According to AM05, CsRbLi4Sb2 [Pmm2] has an E_f of -0.54 eV atom⁻¹.

According to DD-RSH-CAM, rhombohedral Cu2SnBr6 [R-3] (pressure: 2 GPa) has a calculated energy band gap of 2.61 eV.

At the PET-OMAD-S (machine-learned potential) level, WCu5 [P-62m] shows an E_f of 0.26 eV atom⁻¹.

According to BLYP, tetragonal AuB [I4/mmm] (lattice fixed to that of PtB) has an electronic density of states near the Fermi level (within about 0.2 eV) of 0.456 states/eV per atom and a mean Fermi speed of 6.616 10⁵ m/s.

According to DFT (r2SCAN), trigonal Zr2Nb2CN [P3m1] (lattice fixed to that of Ta2Nb2CN) has an electronic density of states near the Fermi level (within about 0.2 eV) of 0.513 states/eV per atom.

According to DFT-PBEsol, Ta2RuNiSn2 [I-42d] (remark: without LO-TO splitting) has a top zone-centre optical mode of 256 cm⁻¹.

At the AM05 level, ZrRuAg2 [P4/mmm] shows an E_f of -0.12 eV atom⁻¹.

According to DFT (LDA), orthorhombic BaCaHf2O6 [Imm2] has an electron band mass of 0.82 m_0.

At the HLE17 level, rhombohedral Mg3ZnSn2O8 [R-3m] (remark: doubtful) shows a directionally averaged hole effective mass (harmonic mean) of 1.894 m_0.

According to MACE-MPA-0 (machine-learned potential), Zr3V2NbN6 [P3m1] has a lowest optical phonon frequency at Γ (imaginary shown as negative) of 77.67 cm⁻¹.

At the hybrid DFT (HSE06) level, MgCd5Ir4Ag2 [I4/mmm] shows an electronic density of states near the Fermi level (within about 0.4 eV) of 0.308 states/eV per atom and a ΔE_mix vs. P4/mmm Mg3Ir2Ag and P4/mmm Cd3Ir2Ag of -10.46 meV/atom.

According to DFT-PBEsol, rhombohedral Pb2Sn2S3Se [R-3m] (under uniaxial strain of -1.5% in the [0001] direction) has a volume per atom of 25.2 Å³ per atom.

At the B1WC level, cesium sodium iron chloride double perovskite shows a volume per atom of 27.0 Å³ per atom. Measurements on it find a volume of 27.64 Å³/atom (300 K, diffraction).

At the DFT (r2SCAN) level, BaPbNb2O6 [Fm-3m] (at 7.5 GPa) (remark: without LO-TO splitting) shows a top zone-centre optical mode of 754 cm⁻¹.

According to MS2, KNaO [Cmce] has an electron band mass of 0.38 m_0.

At the DFT (LDA) level, hexagonal chromium monoselenide [P6_3/mmc] shows a net magnetic moment μ of 1.53 μB per atom.

At the SevenNet-l3i5 (machine-learned potential) level, BaAu2SiTe3Se [Cm] (on the lattice of BaAg2SiTe3Se) (remark: without LO-TO splitting) shows a top zone-centre optical mode of 359 cm⁻¹.

At the PET-OMat-S (machine-learned potential) level, cubic SrMg3Si2 [Pn-3m] shows a modulus of rigidity (Hill average) of 18.64 GPa, a Young's modulus E in the Hill approximation of 49.14 GPa, a Γ-point frequency of the computational cell's topmost phonon branch of 309.9 cm⁻¹, a ΔE_mix vs. Fm-3m Mg2Si and Fm-3m Sr2Si of 147.6 meV/atom, a Poisson's ratio (Voigt–Reuss–Hill average) of 0.318 and a polycrystalline longitudinal sound velocity of 5.487 km/s.

At the HSE12 level, rhombohedral NaNdSe2 [R-3m] shows a net magnetic moment μ of 0.75 μB per atom.

At the evGW0@r²SCAN level, Rb2YSbTe4 [P2/m] (on the lattice of K2YSbTe4) shows a calculated energy band gap of 2.00 eV.

According to SevenNet-0 (machine-learned potential), orthorhombic SrCaZr2O6 [Pmc2_1] has a volume per atom of 13.8 Å³ per atom.

At the DFT (r2SCAN) level, monoclinic MgBe2ZnSeS3 [Cm] shows an electron band mass of 0.43 m_0.

At the DFT-PBEsol level, orthorhombic Nb4CN3 [Fmm2] shows an electronic density of states near the Fermi level (within about 0.4 eV) of 0.361 states/eV per atom, a modulus of rigidity (Hill average) of 202.4 GPa, a Young's modulus E in the Hill approximation of 502.6 GPa, a Γ-point frequency of the computational cell's topmost phonon branch of 640.8 cm⁻¹, a ΔE_mix vs. P-6m2 NbN and P-6m2 NbC of -34.13 meV/atom and a Poisson's ratio (Voigt–Reuss–Hill average) of 0.242.

According to PET-MAD-S 1.6 (machine-learned potential), tetragonal MgY2Ag [P4/mmm] (remark: without LO-TO splitting) has a top zone-centre optical mode of 224 cm⁻¹.

According to DFT (r2SCAN), MgTi2Cu3 [P4/mmm] has an electronic density of states near the Fermi level (within about 0.2 eV) of 0.589 states/eV per atom, a spin polarisation near the Fermi level of 1.26 % and a largest local spin magnetic moment μ_spin of 0.630 μB.

At the PET-OMat-S+D3(BJ) (machine-learned potential) level, Al5PAs3Sb [R3m] shows a modulus of rigidity (Hill average) of 36.89 GPa, a Young's modulus E in the Hill approximation of 94.05 GPa, an elastic constant C11 of 122.6 GPa, an elastic constant C12 of 43.47 GPa, an elastic constant C13 of 38.12 GPa and an elastic constant C33 of 141.9 GPa.

At the PET-OMAD-S (machine-learned potential) level, rhombohedral Pb4S3Se [R3m] (remark: without LO-TO splitting) shows a top zone-centre optical mode of 227 cm⁻¹.

At the optPBE-vdW level, tetragonal HfZnNi [I4mm] shows an electronic density of states near the Fermi level (within about 0.2 eV) of 0.629 states/eV per atom and a mean Fermi speed of 2.439 10⁵ m/s.

According to BEEF-vdW, hexagonal NiSn [P6_3/mmc] has a volume per atom of 17.9 Å³ per atom. As measured, it has a volume of 18.18 Å³/atom (diffraction).

At the MS0 level, rhombohedral SrCaTe2 [R3m] shows a ΔE relative to P4/mmm of 56.11 meV/atom.

According to DFT-PBEsol, Cs2Na2OIBr [I4mm] has an elastic constant C33 of 18.83 GPa, an elastic constant C44 of 1.73 GPa and a Poisson's ratio (Voigt–Reuss–Hill average) of 0.301.

According to hybrid DFT (HSE06), tetragonal Ag4SnSb [P4/mmm] ((110) in-plane biaxial strain of +0.5%) has a calculated energy band gap of 0.00 eV.